First-principles data

| Compound | Symmetry | Case | Method | Remark | Result | observed |
|---|---|---|---|---|---|---|
| α-B | R-3m | - | PBEsol | - | min. optical phonon freq. at Γ (imag. as negative) 489.1 1/cm; orientationally averaged electronic relative permittivity ε_r,∞ 9.534; mean long-wavelength refractive index 3.088 | B (beta-rhombohedral, R-3m): electronic permittivity = 8.4 (polycrystal, short-wavelength side of the 21 um absorption band); B (phase not stated): refractive index = 3.1 (at 2000 nm, crystalline) |
| Zr₂GeSiO₈ | I4̄, no. 82 | (100)-plane biaxial strain: +2% | GLLB-SC | - | computed smallest direct gap 6.856 eV | - |
| TiSiO₄ | Cmmm, no. 65 | - | PBE0 | - | computed band-gap energy 3.42 eV | - |
| Sc₂O₃ | R3̄, no. 148 | at p = 4 GPa | PET-MAD-S 1.6 (machine-learned potential) | - | enthalpy with the R3̄c phase taken as zero 83.57 meV per atom | - |
| FePd | Pm3̄m, no. 221 | - | PBEsol | not the ground state | volume per atom 13.5 Å³ per atom | - |
| BaPbZr₂O₆ | P4/mmm, no. 123 | (001)-plane biaxial strain: +1% | PBE | - | cell parameter a 4.252 angstrom; unit cell dimension c 8.367 angstrom; theoretical density 6.839 g/cc; average nearest-neighbor distance 2.279 angstrom; shortest Pb nearest-neighbour distance 2.974 angstrom; longest Pb–neighbour distance in the first coordination sphere 3.007 angstrom | - |
| Ca₂ZnO₃ | P6̄m2, no. 187 | - | rigid-ion Morse (force field) | without LO-TO splitting | maximum zone-center phonon frequency (no LO-TO splitting) 697 1/cm | - |
| MgV₂O₆ | C2/m, no. 12 | at p = 10 GPa | HSEsol | - | computed band-gap energy 4.07 eV | - |
| InGa₃N₄ | P4̄m2, no. 115 | - | PBEsol | - | volume per atom 12.3 Å³ per atom | - |
| Cu₃In₂AlO₆ | C2/m, no. 12 | - | MACE-MPA-0 (machine-learned potential) | - | volume per atom 13.0 Å³ per atom | - |
| TiTaRe₂ | Pmmm, no. 47 | (010)-plane biaxial strain: +2% | r2SCAN | - | D(E) averaged from about 0.2 eV below to about 0.2 eV above E_F 0.468 states/eV per atom | - |
| MgZrTa₂O₈ | P2, no. 3 | - | PBEsol | - | average distance from the Zr site to its 6 nearest neighbors 2.093 angstrom | - |
| 2H-WSe₂ | P6₃/mmc, no. 194 | (0001)-plane biaxial strain: -2.4% | optB88-vdW | - | volume per atom 20.7 Å³ per atom | unstrained WSe2 (P63/mmc): volume = 20.15 Å³/atom (diffraction) |
| In₂Ga₃YN₆ | P3m1, no. 156 | - | HSE06@PBE | - | computed band-gap energy 1.59 eV | - |
| TiO2 | I41/amd | on the lattice of HfO2 | PBE | - | average nearest-neighbor distance 2.080 angstrom; average distance from the Ti site to its 6 nearest neighbors 2.081 angstrom | - |
| LiLaPbP₂ | Pmmm, no. 47 | - | PBE | - | D(E) averaged from about 0.2 eV below to about 0.2 eV above E_F 0.305 states/eV per atom | - |
| 2H graphite (C) | - | (0001)-plane biaxial strain: +0.5% | optB88-vdW | without LO-TO splitting | maximum zone-center phonon frequency (no LO-TO splitting) 1545 1/cm | unstrained C (graphite, P63/mmc): highest zone-centre phonon = 1588 cm⁻¹ (E1u infrared-active mode, infrared spectroscopy) |
| rock-salt SrSe | - | - | PET-MAD-S 1.6+D3(BJ) (machine-learned potential) | - | longitudinal sound speed in the polycrystalline material 4.390 km/s; transverse acoustic velocity v_T in polycrystalline form 2.629 km/s; Debye characteristic temperature from elastic data 277.9 K | - |
| GeSi₃ | R3m, no. 160 | (0001)-plane biaxial strain: +1.2% | Tersoff (force field) | - | volume per atom 21.0 Å³ per atom | - |
| CoPd₂NiGe₄ | Pm, no. 6 | at p = 9 GPa | LDA | - | computed band-gap energy 0.00 eV | - |
| rhombohedral CsGeBr₃ | - | (0001)-plane biaxial strain: +2% | PET-OMAD-S (machine-learned potential) | - | volume per atom 34.4 Å³ per atom | - |
| SrGeTeS6 | P-31c | - | PBE | doubtful: the gap is so narrow that the bands may be inverted | direction-averaged hole mass m_h (harmonic mean) 1.562 mₑ | - |
| GaIn₂Sb₂As | P3m1, no. 156 | - | MACE-MPA-0 (machine-learned potential) | - | volume per atom 32.1 Å³ per atom | - |
| NaBaZrBiO₆ | P4₂/mmc, no. 131 | - | PBE | doubtful | electron effective mass m* 0.33 mₑ | - |